| crystal | space group | system | expt. | theory | remark | result |
|---|---|---|---|---|---|---|
| Zr₃YN₄ | Cmmm | - | - | rMS-RPBEl | - | mean density of states in a window of roughly ±0.2 eV centred on E_F 0.268 states/eV per atom |
| Sn₃Si₄C₃ | R3m | (0001) plane strained biaxially by +3%, remaining dimensions unchanged | - | DFT-PBEsol | - | lowest zone-centre optic mode frequency (negative when imaginary) 40.22 1/cm |
| PbSnCaTe₃ | Imm2 | - | - | DFT-PBEsol | without LO-TO splitting | ω_max(Γ) 167 1/cm |
| α-Li₂O | - | biaxially strained by +0.8% in the (110) plane | - | r2SCAN-L | - | ΔE vs. the undeformed cell 0.576 meV atom⁻¹ |
| Ga₂Mn₄VTa | I4/mmm | - | - | r2SCAN+rVV10 | doubtful | mean density of states in a window of roughly ±0.4 eV centred on E_F 0.458 states/eV per atom; spin polarisation of the electronic states near the Fermi level 21.87 %; largest single-site spin moment (m_max) 3.067 μB |
| CdPb₄Te₅ | R3̄m | - | - | DFT (LDA) | without LO-TO splitting | ω_max(Γ) 120 1/cm |
| CuCNS | P63mc | +3.6% shear strain between [0001] and [1-100] | CuCNS (rhombohedral beta-CuCNS, R3m): smallest direct gap 3.84 eV (film, UV-vis absorption) | DFT-HSE06 | - | calculated minimum vertical band gap 3.619 eV |
| TaNa₃O₄ | C2/m | - | - | r2SCAN+D3(BJ)-ATM | - | highest phonon frequency at q = 0 for the cell used in the calculation 727.0 1/cm |
| LaNiCu2 | R3m | - | - | DFT-HSE06 | - | lowest zone-centre optic mode frequency (negative when imaginary) 63.23 1/cm |
| RhAuO₂ | R3̄m | - | - | HLE17 | - | CBM effective mass 0.54 mₑ |
| ZnBr₃ | C2 | - | - | PET-OMAD-S (machine-learned potential) | - | formation energy -0.79 eV/atom |
| ZnHgMg₂Te₄ | R3m | - | - | DFT-PBEsol | - | θ_D^el 169.8 K |
| ordered Ga₀.₆In₀.₄Bi | I4̄m2 | biaxially strained by +0.8% in the (100) plane | - | DFT-PBEsol | without LO-TO splitting | ω_max(Γ) 178 1/cm |
| CuAgV₄C₂ | P6̄m2 | - | - | DFT-r2SCAN | - | formation energy -0.30 eV/atom |
| TiSc₂O₅ | Cmc2₁ | - | - | DFT-HSE06 | - | lowest zone-centre optic mode frequency (negative when imaginary) 71.10 1/cm |
| CuAu-ordered Ga₀.₅Al₀.₅N | P4̄m2 | strained +2.25% in shear between [100] and [001] | - | PET-OMAD-S (machine-learned potential) | without LO-TO splitting | ω_max(Γ) 681 1/cm |
| Zn6S2TeSe3 | P1 | - | - | DFT-PBEsol | without LO-TO splitting | ω_max(Γ) 311 1/cm |
| RuNi₃Nb₈ | C2/m | - | - | optB88-vdW | - | mean density of states in a window of roughly ±0.4 eV centred on E_F 0.997 states/eV per atom |
| AuGaSiSe4 | I-4 | - | - | DFT-PBEsol | without LO-TO splitting | ω_max(Γ) 405 1/cm |
| CdMg3S3Se | R3m | - | - | DFT-r2SCAN | - | calculated band gap 2.77 eV |
| SnPdPtMg | F4̄3m | - | - | DFT-HSE06 | - | calculated band gap 0.00 eV |
| zinc-blende BP | - | - | electronic permittivity 8.2 (zinc-blende), refractive index 3.1 (zincblende, 300 K) | DFT-r2SCAN | - | ⟨ε_∞⟩ 8.742; static refractive index n(0) averaged over directions 2.957; birefringence Δn (n_e − n_o) 0.000 |
| Rh₄Cr | I4/mmm | - | - | MACE-MPA-0 (machine-learned potential) | without LO-TO splitting | ω_max(Γ) 241 1/cm |
| B₄AlN₂As₃ | R3m | - | - | r2SCAN+SOC | doubtful: it includes the strain energy of another functional's geometry | formation energy -0.26 eV/atom |